First-principles data

At the r²SCAN level, CdZnGeO4 (space group Imma, no. 74) shows a ρ_calc of 6.424 g/cm^3, an average nearest-neighbour interatomic distance of 1.961 Å, a unit-cell parameter a of 6.035 Å, a lattice parameter b of 6.056 Å, a unit-cell parameter c of 8.896 Å and a ⟨d⟩ from the Ge site to its 6 NNs of 1.955 Å. At the r²SCAN level, NbVP (space group P-62m, no. 189) shows a V/N of 13.9 Å3/atom. At the EAM (force field) level, TiAg3 (space group P6_3/mmc, no. 194) (+1% biaxial strain in the (0001) plane) (remark: without LO-TO splitting) shows a highest Γ-point phonon frequency of 214 cm⁻¹. At the rev-vdW-DF2 level, monoclinic arsenic telluride shows a computed E_g (direct) of 0.439 eV. When it is measured, the band gap is 1.0 eV (monoclinic, 0 K). At the MACE-MPA-0 (machine-learned potential) level, MoRu2Ag (space group P4/mmm, no. 123) shows a G_VRH of 60.85 GPa, an isotropic Young's modulus in the Voigt–Reuss–Hill (VRH) scheme of 162.7 GPa, a C11 of 250.3 GPa, a C12 of 92.69 GPa, a C13 of 145.5 GPa and a C33 of 235.4 GPa. At the GW (G0W0 from r2SCAN) level, MgGaAlSeSTe2 (space group P1, no. 1) shows a computed VBM–CBM gap of 3.18 eV. According to GFN1-xTB (tight binding), Pb4SnSe5 (space group C2/m) (remark: without LO-TO splitting) has a highest Γ-point phonon frequency of 184 cm⁻¹. When Pb0.8Sn0.2Se (alloy, Fm-3m) is measured, the highest zone-centre phonon is 49 cm⁻¹ (film, 300 K, infrared reflectance). At the rVV10 level, ZrSnS2Te2 (space group P3m1, no. 156) (+0.75% uniaxial strain along [11-20]) shows a unit-cell parameter a of 3.914 Å, a unit-cell parameter c of 12.64 Å, a ρ_calc of 5.217 g/cm^3, an average nearest-neighbour interatomic distance of 2.740 Å, a shortest Sn–neighbor distance in the first coordination shell of 2.676 Å and a longest center-to-vertex distance in the Sn coordination polyhedron of 2.975 Å. At the HSE06 level, Zr2MoC (space group P-6m2, no. 187) shows a formation energy of -0.24 eV/atom. At the r2SCAN+rVV10 level, silver tungsten sulfide (space group I-42m, no. 121) (on the lattice of Ag2WSe4) shows a minimum optical phonon frequency ω_min at the Γ point (imaginary modes negative) of 45.65 cm⁻¹. According to LDA, LiRuSb2O6 (space group R3, no. 146) (remark: doubtful: it relaxed to a cell whose proportions differ from the given one's by over 8%) has a formation energy of -1.58 eV/atom. At the LAK level, Pt7Au (space group Fm-3m, no. 225) (remark: doubtful) shows a near-Fermi-level density of states (DOS, window half-width ≈ 0.2 eV) of 1.468 states/eV per atom. At the r²SCAN level, CZTSe (space group I-42m, no. 121) (-1% biaxial strain in the (110) plane) (remark: without LO-TO splitting) shows a highest Γ-point phonon frequency of 231 cm⁻¹. Experimentally, unstrained Cu2ZnSnSe4 (I-4) has a highest zone-centre phonon of 236 cm⁻¹ (powder, Raman). According to PBEsol, Mg3NSb (space group Pm-3m) has a highest Gamma-point phonon wavenumber of the calculated cell of 454.7 cm⁻¹. At the PBE0 level, BaCa3Se4 (space group P6_3/mmc, no. 194) shows a computed VBM–CBM gap of 3.42 eV. At the r²SCAN level, L21 MnRh2Ti shows a minimum optical phonon frequency ω_min at the Γ point (imaginary modes negative) of 191.5 cm⁻¹. At the r²SCAN level, BaSrCa2P2O (space group I4mm) shows a minimum optical phonon frequency ω_min at the Γ point (imaginary modes negative) of 81.86 cm⁻¹. According to r2SCAN+D3(BJ), Nb3WS8 (space group C2/m, no. 12) has a near-Fermi-level density of states (DOS, window half-width ≈ 0.4 eV) of 0.499 states/eV per atom. At the AM05 level, IrPt5Ni3 (space group P31m) shows a V/N of 13.5 Å3/atom. According to PBEsol, In2Al5P3As4 (space group R3m, no. 160) (-3% uniaxial strain along [0001]) has a minimum optical phonon frequency ω_min at the Γ point (imaginary modes negative) of 35.41 cm⁻¹, a mean electronic dielectric constant ε_∞ of 9.704 and a n_avg (long-wavelength limit, mean over directions) of 3.115. According to PBEsol, W2IrNi (space group P4/mmm, no. 123) (remark: without LO-TO splitting) has a highest Γ-point phonon frequency of 214 cm⁻¹. At the HSE12s level, AgSc2In (space group Pmmm, no. 47) shows a near-Fermi-level density of states (DOS, window half-width ≈ 0.2 eV) of 0.496 states/eV per atom and a mean magnitude of the group velocity on the Fermi surface of 4.814 10⁵ m/s. According to r²SCAN, tungsten triselenide (space group Pm-3m, no. 221) (+2.4% biaxial strain in the (001) plane) has an average in-plane stress (tensile positive) of 3.622 GPa. At the r2SCAN0 level, In2Al3N5 (space group I-4m2, no. 119) shows a computed E_g (direct) of 3.656 eV.